Calculated properties

formula, space group, case, theory, result, experiment
Ca₃Pb₂Bi₂O₁₂, R-3, -, r2SCAN+rVV10, mean atomic volume 14.2 Å³ per atom, -
"Cu with 0.072% Ta, 120 nm grains and Σ5(100) twist boundaries", -, -, PBE segregation energy in McLean's isotherm, intragranular solute content Xg 0.017 at%, -
PbP₂O₇, R-3, -, r2SCAN+rVV10, mean atomic volume 14.1 Å³ per atom, -
LaMg₂, P6₃/mmc, -, r2SCAN meta-GGA, mean atomic volume 28.4 Å³ per atom, LaMg2 (Fd-3m): volume = 28.14 Å³/atom (diffraction)
PbSb₂F₁₂, Pa-3, -, r2SCAN+rVV10, ρ 5.12 g/cm3; energy relative to the most stable decomposition products -32 meV atom⁻¹; cohesive energy per atom 3.86 eV/atom, -
LaAuPb, P-62m, spin polarisation off, r2SCAN meta-GGA, mean atomic volume 27.1 Å³ per atom, -
Ra₂ScGaO₅, P-6m2, -, r2SCAN meta-GGA, computed smallest direct gap 2.48 eV, -
"WS2 with 30% MoS2, doped with 10^20.7 cm⁻³ Nb, grown at 1000 °C with anion share 0.9", -, -, VASP (PBEsol with hybrid band edges), decimal logarithm of the hole number density per cubic centimetre 20.70; thermodynamic supersaturation 0.149 eV, -
CsYZr3N5, P63mc, -, r2SCAN+rVV10, total magnetic moment per atom 0.00 μ_B/atom, -
YAgO₂, R-3m, -, r2SCAN meta-GGA, computed electronic band gap 2.86 eV, -
CdW₂S₇, C2, -, r2SCAN+rVV10, mean atomic volume 28.8 Å³ per atom, -
K₂BeO₂, P2₁/c, -, r2SCAN meta-GGA, formation energy per atom -1.99 eV/atom, -